{"formula": "GaCuSTe", "sg": "No. 160", "xc": "AM05", "remark": "doubtful: it includes the strain energy of another functional's geometry", "energy of formation [eV/atom]": -0.29}
{"formula": "hexagonal germanium dioxide", "xc": "hybrid DFT (HSE06)", "calculated band gap [eV]": 5.09, "measured": "band gap 6.6 eV (hexagonal, quartz type)"}
{"formula": "calcium carbide-I", "sg": "No. 139", "case": "(110)-oriented surface, 8.1 Å thick", "xc": "DFT-PBEsol", "calculated band gap [eV]": 1.28}
{"formula": "Nb2CN", "sg": "P3m1", "case": "(11-20) surface, 8.3 Å film", "xc": "vdW-DF-C09", "work function [eV]": 3.78}
{"formula": "NbTa3K4S12", "sg": "No. 160", "xc": "PET-MAD-S 1.6 (machine-learned potential)", "energy of formation [eV/atom]": -1.24}
{"formula": "B2 CaCd", "sg": "Pm-3m", "case": "(110) surface, 8.0 Å film", "xc": "DFT-PBEsol", "surface energy [J/m2]": 0.72}
{"formula": "Ti2Si3C5", "sg": "No. 156", "case": "Nb at the Ti position (Nb_Ti) (site 1 of 2), 25% Nb doping", "xc": "hybrid DFT (HSE06)", "remark": "doubtful: the moment doesn't fit the electron count, so bands are partly filled on this k-mesh", "calculated widest gap near the Fermi level [eV]": 0.626, "calculated gap between filled and empty levels [eV]": 0.000, "net spin moment of the cell [μB]": 0.875, "largest spin moment on one atom [μB]": 0.397}
{"formula": "HfSTe", "sg": "P3m1", "xc": "PBE+D3(BJ)", "density of states within about 0.2 eV of the Fermi level [states/eV per atom]": 0.222, "mean Fermi velocity [10⁵ m/s]": 3.879}
{"formula": "AlGa3As4", "sg": "No. 23", "case": "neutral Al-on-As antisite (Al_As), biaxially strained by +0.5% in the (100) plane, cell of 32 atoms", "xc": "optB88-vdW", "calculated gap between filled and empty levels [eV]": 0.000}
{"formula": "RbO3Cl", "sg": "R3m", "xc": "PBE+D3(BJ)", "calculated smallest direct gap [eV]": 5.277}
{"formula": "Rh2O3(II)-type alumina", "case": "(100)-oriented surface, 14.2 Å thick", "xc": "DFT (LDA)", "calculated smallest direct gap [eV]": 4.081, "measured": "bulk Al2O3 (α (sapphire), R-3c): band gap 8.8 eV"}
{"formula": "B2 CoAl", "sg": "Pm-3m", "case": "(110) surface, 18.1 Å film", "xc": "PET-OMat-S (machine-learned potential)", "surface energy [J/m2]": 2.08}
{"formula": "MoW3Si8", "sg": "No. 10", "case": "neutral W-site vacancy (V_W) (site 1 of 2), 24 atoms per supercell", "xc": "DFT-PBEsol", "mean outward shift of the defect site's first shell of neighbours [Å]": -0.057, "largest shift of a host atom [Å]": 0.081}
{"formula": "SnGeSi4", "sg": "No. 20", "xc": "DFT (LDA)", "remark": "doubtful: it relaxed to a cell whose proportions differ from the given one's by over 8%", "energy of formation [eV/atom]": 0.07}
{"formula": "zinc-blende aluminum phosphide", "sg": "No. 216", "case": "(110)-oriented surface, 9.7 Å thick", "xc": "DFT-PBE", "electron affinity [eV]": 4.61}
{"formula": "MoWNb", "sg": "No. 156", "xc": "DFT-PBEsol", "density of states within about 0.4 eV of the Fermi level [states/eV per atom]": 0.508}
{"formula": "Bh PtCo", "sg": "No. 187", "case": "(11-20)-oriented surface, 5.4 Å thick", "xc": "DFT (LDA)", "calculated band gap [eV]": 0.00, "measured": "bulk PtCo (phase not stated): band gap 0 eV (metallic, no gap)"}
{"formula": "CaSr2O3", "sg": "No. 164", "case": "neutral O-site vacancy (V_O) (next to 6 Sr), -2.4% biaxial strain in the (0001) plane (cubic {111}), 24-atom supercell, referenced to the pure elements", "xc": "PBE+D3(BJ)", "remark": "doubtful: it includes the strain energy of another functional's geometry", "defect formation energy [eV]": 6.76}
{"formula": "α-TiCl3", "sg": "R-3", "case": "sheet, 1 layer", "xc": "hybrid DFT (HSE06)", "remark": "doubtful: this k-mesh is coarse for a metal", "ionization energy [eV]": 6.96}
{"formula": "ilmenite-type LiTaO3", "sg": "R-3", "xc": "HSE06@PBE", "calculated widest gap near the Fermi level [eV]": 6.214, "calculated gap between filled and empty levels [eV]": 6.214, "measured": "LiTaO3 (R3c): band gap 4.5 eV (UV absorption edge)"}
{"formula": "ZnCdTe2", "sg": "No. 156", "case": "(11-20)-oriented surface, 4.4 Å thick", "xc": "PET-OMAD-S (machine-learned potential)", "surface energy [J/m2]": 0.22}
{"formula": "InAu3", "sg": "No. 139", "case": "(100)-oriented surface, 4.1 Å thick", "xc": "DFT-PBE", "remark": "doubtful: it includes the strain energy of another functional's geometry", "surface energy [J/m2]": 0.63}
{"formula": "CoFe2Ni", "sg": "No. 187", "xc": "DFT (r2SCAN)", "net moment [μB/atom]": 1.98}
{"formula": "ScGaAlN3", "sg": "P3m1", "case": "(11-20) surface, 9.7 Å film", "xc": "DFT-PBEsol", "calculated band gap [eV]": 1.95}